First-principles data

HSE predicts that ordered Hg0.2Zn0.8Se0.8Te0.2 (space group Imm2) (biaxial ε_∥ = +1.2%, (001) plane) has a theoretical band gap E_g of 1.3 eV.
rSCAN gives YTi3N4 (yttrium titanium nitride) (space group Pm-3m) a mean density of states in a window of roughly ±0.2 eV centred on E_F of 0.430 states/eV per atom.
PBE+U predicts that Mn3CuP4O16 (space group Pm) has a maximum site-projected spin moment of 3.910 μ_B.
GGA-PBEsol gives ordered KTa0.5Nb0.5O3 (space group P4/mmm) ([001]–[100] shear strain: +3.6%) an E(ε) − E(0) of 5.030 meV atom⁻¹ and a shear stress τ of 3.510 GPa.
GGA-PBEsol predicts that ordered HgS0.5Se0.5 (space group Pmn21) has a V/N of 27 Å³ per atom.
GW (G₀W₀@PBE) gives cubic SrTiO3 (relaxed from Pmmm) a theoretical smallest valence-to-conduction band gap at the same k-point of 3.734 eV. In experiments on it, the smallest direct gap is 3.75 eV (cubic perovskite, Γ-Γ).
PET-OMat-S (machine-learned potential) predicts that intermetallic PdAu2 (space group Cmcm) has a V/N of 17 Å³ per atom.
PET-OMat-S+D3(BJ) (machine-learned potential) gives MgSiN2 (space group R3m) (-1.5% biaxial strain in the (0001) plane) a V/N of 11 Å³ per atom.
GGA-PBE predicts that Si (space group C2/m) has a unit cell dimension a of 13.93 Å, a b lattice parameter of 3.873 Å, a lattice parameter c of 6.369 Å, a calculated density of 2.188 g/cm³, a nearest-neighbor distance averaged over all atoms of 2.352 Å and a β angle of the conventional unit cell of 96.84 deg. Experiment gives Si (phase not stated) a density of 2.33 g/cm³ (77 K).
PET-MAD-S 1.6 (machine-learned potential) predicts that ordered Ge0.5Si0.5O2 (space group Cmmm) (uniaxial strain ∥ [010]: +3%) has an E(ε) − E(0) of 11.12 meV atom⁻¹ and a uniaxial stress (+ tensile, − compressive) of 13.16 GPa.
optB88-vdW predicts that CaFe2Si4O12 (space group C2) (remark: not the ground state) has a maximum site-projected spin moment of 4.032 μ_B.
GGA-PBEsol predicts that intermetallic SrLa (space group Cmmm) (using the SrEu cell parameters) has a theoretical band gap E_g of 0.0 eV.
PBE+D3(BJ) predicts that WNbS2Se2 (space group P3m1) has a formation energy of -0.9 eV per atom.
r²SCAN gives PtIr2Al6 (space group Pmmm) (+1% biaxial strain in the (001) plane, other dimensions held) a mean density of states in a window of roughly ±0.2 eV centred on E_F of 0.379 states/eV per atom.
GGA-PBEsol gives intermetallic BaMg2Pb2 (space group P4/nmm) (biaxial ε_∥ = +1.5%, (001) plane) a strain component in the direction normal to (001) of -1.357 %.
WC predicts that intermetallic ZrMg (space group Pm-3m) has a bulk elastic modulus of 77 GPa.
GGA-PBE predicts that tau-Ta2Co21B6 has a V/N of 10 Å³ per atom.
DFT-LDA gives 2H-WS2 (space group P63/mmc) (+3% biaxial strain in the (0001) plane) an effective mass of electrons of 0.40 m₀.
PBE0@PBE gives GeF2 (space group Pnma) (biaxial ε_∥ = -1.5%, (010) plane) a theoretical smallest valence-to-conduction band gap at the same k-point of 6.360 eV.
PBE0@PBE predicts that LiBiF6 (space group R-3) has a theoretical band gap E_g of 5.8 eV.
GGA-PBE predicts that DyFe3B (space group Imma) has a V/N of 14 Å³ per atom.
GGA-PBEsol gives WNbO4 (tungsten niobium oxide) (space group Cmmm) (remark: without LO-TO splitting) a highest Γ-point phonon frequency of 696 cm-1.
r²SCAN predicts that PbO (lead oxide) (space group P63/mmc) has a V/N of 17 Å³ per atom. In the lab, PbO (P4/nmm) shows a volume of 19.83 Å³/atom (295 K, diffraction).
LAK gives Ti2VC2Si (space group P63mc) a mean density of states in a window of roughly ±0.4 eV centred on E_F of 0.381 states/eV per atom.
HSE06@PBE predicts that ordered GaP0.375As0.625 (space group P2) has a theoretical smallest valence-to-conduction band gap at the same k-point of 1.758 eV.
revPBE predicts that ordered Sn0.125Si0.875 (space group Pm) (biaxial ε_∥ = +1.5%, (100) plane) (remark: doubtful: it includes the strain energy of another functional's geometry) has an E(ε) − E(0) of 2.009 meV atom⁻¹.
GGA-PBEsol gives ordered Ga0.5Al0.5 (space group R-3m) ([1-100]–[0001] shear strain: +3%) a theoretical band gap E_g of 0.0 eV.
GGA-PBEsol gives Ga2Se3 (gallium selenide) (space group P6122) (under 6 GPa pressure) a unit cell dimension a of 6.464 Å, a lattice parameter c of 17.91 Å, a calculated density of 5.787 g/cm³, a nearest-neighbor distance averaged over all atoms of 2.352 Å, a shortest bond length from Se to its first coordination sphere of 2.332 Å and a distance from Se to its farthest first-shell neighbor of 2.460 Å.
PET-OMat-S (machine-learned potential) gives Rb4PCl (space group P-6m2) a V/N of 39 Å³ per atom.
PBE0@PBE predicts that CsCa4AsO3 (space group P-6m2) has a theoretical band gap E_g of 2.9 eV.
DFT-LDA gives In2GaSb3 (indium gallium antimonide) (space group P3m1) a mean density of states in a window of roughly ±0.2 eV centred on E_F of 0.038 states/eV per atom, a shear modulus (VRH average) of 24.93 GPa, an E_Hill of 63.90 GPa, an elastic stiffness constant C11 of 85.10 GPa, an elastic stiffness constant C12 of 31.74 GPa and an elastic stiffness constant C13 of 27.79 GPa.
GGA-PBEsol gives In2GaTlTe6 (indium gallium thallium telluride) (space group P-6m2) a V/N of 34 Å³ per atom.